Calculated properties

- PbGe in R-3m: PET-MAD-S 1.6 (machine-learned potential) volume 29.0 Å³/atom
- ordered ZnS0.5Se0.5 in No. 156, uniaxial [11-20] strain of +1.5%, laterally clamped: PBE (remark: without LO-TO splitting) highest zone-center phonon 280 cm-1
- InScLi2O4 in No. 119: PBEsol lowest optical phonon at the zone centre (negative if imaginary) 129.5 cm⁻¹
- Fe3Zr3C in No. 227: PBE formation energy -0.36 eV/atom
- GeSe, nanosheet, biaxial in-plane strain ε = +3.2%: PET-OMAD-S (machine-learned potential) energy relative to the unstrained cell 14.56 meV/atom, mean in-plane stress, positive in tension 1.637 N/m
- Cd4STe2Se in No. 25: Stillinger-Weber (force field) volume 29.9 Å³/atom
- Ga4PN3 in No. 215: PBEsol volume 13.3 Å³/atom
- α-GeTe in No. 160, under 6 GPa: LDA (remark: doubtful: differences from other cells or methods may come from unequal k-meshes, smearings or other settings) lowest optical phonon at the zone centre (negative if imaginary) 71.40 cm⁻¹
- HfNF in No. 216: LDA electron effective mass 1.04 m_e
- BiAgO2 in No. 11: PBE (remark: doubtful: it includes the strain energy of another functional's geometry) energy relative to the P4mm structure -235.9 meV/atom
- zinc-blende TiC in F-43m: PET-OMat-S (machine-learned potential) bulk modulus 159 GPa [experiment: TiC (Fm-3m): bulk modulus 240 GPa]
- AlIn2P2Sb in No. 44: PBEsol volume 26.5 Å³/atom